First-principles data

HgBe3S2Se2 (Pmm2), +0.8% biaxial strain in the (001) plane; HISS; calculated minimum direct energy gap 2.845 eV
trigonal indium gallium selenide InGaSe2 (P3m1); PET-MAD-S 1.6+D3(BJ) (machine-learned potential) (remark: without LO-TO splitting); highest phonon wavenumber at q = 0 (without LO–TO splitting) 268 cm-1
Au3InBi2 (I4/mmm); DFT-HSE06; ΔEf -0.01 eV atom⁻¹
rutile titanium(IV) oxide; LDA+U; lowest q = 0 optical phonon frequency ν_opt (minus sign if imaginary) 134.8 cm-1
cubic dicalcium plumbide (Fm-3m); DFT-HSE06; calculated minimum direct energy gap 1.209 eV; vs measured: Ca2Pb (Pnma): band gap = 0.46 eV (temperature dependence of resistivity)
monoclinic CsZnSbBr4Cl2 (C2); DFT-HSE06 (remark: doubtful: it includes the strain energy of another functional's geometry); mixing enthalpy with respect to P312 CsZnSbCl6 and P312 CsZnSbBr6 0.318 meV/atom
tetragonal BaMgAsH (P4/nmm); DFT (LDA); volume 21.6 A^3/atom
KF2 (I4/mmm); DFT-HSE06; lowest q = 0 optical phonon frequency ν_opt (minus sign if imaginary) -201.8 cm-1
chalcopyrite silver gallium ditelluride, -1.5% biaxial strain in the (110) plane; DFT-HSE06; calculated band-gap energy 1.26 eV; vs measured: unstrained AgGaTe2 (chalcopyrite, I-42d): band gap = 1.32 eV (300 K)
tetragonal indium aluminum sulfide InAlS2 (I4/mcm); PET-OMat-S (machine-learned potential); Hill shear modulus 22.40 GPa; Young's modulus (Voigt–Reuss–Hill average) 54.20 GPa; stiffness matrix element C11 58.24 GPa; stiffness matrix element C12 17.37 GPa; stiffness matrix element C13 6.34 GPa; stiffness matrix element C33 109.3 GPa
rhombohedral zirconium niobium carbide ZrNb3C3 (R3m); r2SCAN+SOC; ΔEf -0.66 eV atom⁻¹
triclinic Co4Sb3AsS4 (P1); DFT-PBEsol (remark: doubtful); directional harmonic mean hole mass ⟨1/mh*⟩⁻¹ 0.554 m_0
Na2PtSe2 (Cmc21), +1.2% uniaxial strain along [010]; DFT-r2SCAN (remark: without LO-TO splitting); highest phonon wavenumber at q = 0 (without LO–TO splitting) 228 cm-1
trigonal In2AlP2N (P3m1); DFT-HSE06; calculated band-gap energy 0.00 eV
orthorhombic strontium calcium iridium germanide SrCaIr4Ge4 (Cmmm); BLYP; volume 20.1 A^3/atom
LaPt2Cd2 (I4/mmm); DFT-HSE06; average DOS within approximately ±0.2 eV of the Fermi level 0.436 states/eV per atom
Rb2CdF4 (I4/mmm), +1.6% biaxial strain in the (001) plane; DFT-r2SCAN; lattice strain perpendicular to the (001) planes -1.051 %
orthorhombic Nb3MoCN2 (Immm); DFT-r2SCAN; lattice parameter along the a axis 4.382 Å; b 4.401 Å; unit-cell edge length c 8.559 Å; crystallographic density Dx 8.344 g/cm^3; average nearest-neighbor distance 2.142 Å
orthorhombic barium copper hafnium sulfide BaCu2HfS4 (I222), +2.4% uniaxial strain along [100]; GW (G0W0 from r2SCAN); calculated band-gap energy 2.17 eV
orthorhombic Ba4SeTe3 (Cmmm); DFT-PBEsol; static dielectric constant κ 13.5
trigonal lanthanum gold cadmium antimonide LaAuCdSb2 (P3m1); vdW-DF3-opt2; ΔEf -0.58 eV atom⁻¹
tetragonal tantalum nickel germanide TaNiGe2 (P4/mmm); PBEsol+DMFT; largest long-lived d-shell local moment in the paramagnetic state 0.104 μ_B; max. d-shell μ_inst 0.970 μ_B; quasiparticle mass renormalisation 1.079
monoclinic In3Al2AsN2P2 (Cm); DFT-HSE06; mixing enthalpy with respect to Cm In3Al2N3P2 and Cm In3Al2As3P2 72.09 meV/atom
orthorhombic HfTiGe2O8 (Cmm2), on the lattice of HfSnGe2O8; DFT-r2SCAN; calculated band-gap energy 2.10 eV